DFT results

Measurements on LiReO4 (P-1) find a volume of 14.47 Å³/atom (diffraction). We ran r2SCAN on orthorhombic LiReO4 (lithium rhenium oxide) [C2221, No. 20] and found that its volume is 24.9 Å³/atom.
When Ba2Bi2OSe4 [P21/m] is calculated with r2SCAN, the volume is 30.8 Å³/atom.
In the lab, SiP2O7 (P21/c) shows a volume of 10.88 Å³/atom (diffraction). When monoclinic SiP2O7 [C2, No. 5] is calculated with r2SCAN, the volume is 9.7 Å³/atom.
Experiment gives Li2O (Fm-3m) a volume of 8.23 Å³/atom (diffraction). We ran r2SCAN on hexagonal Li2O (lithium oxide) [P-62m, No. 189] and found that its volume is 7.5 Å³/atom.
We ran PBEsol on orthorhombic Ti-Mn-Al compound Ti4Mn4Al [Pmma, No. 51] and found that its volume is 13.1 Å³/atom.
When rhombohedral ZrTi2C (zirconium titanium carbide) [R-3m, No. 166] is calculated with r2SCAN, the volume is 15.7 Å³/atom.
When triclinic NbAsS5 [P-1, No. 2] is calculated with r2SCAN+rVV10, the volume is 22.6 Å³/atom.
We ran r2SCAN on monoclinic Cr5Ge (chromium germanide) [C2/m, No. 12] and found that its volume is 13.6 Å³/atom.
When trigonal IrSc2Ni3Ba6O18 [P3m1, No. 156] is calculated with r2SCAN+U, the volume is 13.2 Å³/atom.
We ran HSE06 on rhombohedral La5P3Te [R3m, No. 160] and found that its volume is 31.3 Å³/atom.
We ran r2SCAN on orthorhombic PtSnTe (platinum tin telluride) [Pca21, No. 29] and found that its volume is 23.4 Å³/atom.
When tetragonal MgPd5P4 (magnesium palladium phosphide) [P4/mmm, No. 123] is calculated with r2SCAN+rVV10, the volume is 15.5 Å³/atom.
We ran r2SCAN on GaHfO3 [P21/c] (no spin) and found that its volume is 12.3 Å³/atom.
We ran r2SCAN on monoclinic W3O5 (tungsten oxide) [C2/m, No. 12] and found that its volume is 12.4 Å³/atom.
Experimentally, Cu3SbS4 (I-42m) has a volume of 19.49 Å³/atom (diffraction). We ran r2SCAN+rVV10 on famatinite Cu3SbS4 [I-42m] and found that its volume is 19.1 Å³/atom.
We ran r2SCAN on tetragonal CoPaO4 (cobalt protactinium oxide) [I41/amd, No. 141] and found that its volume is 13.3 Å³/atom.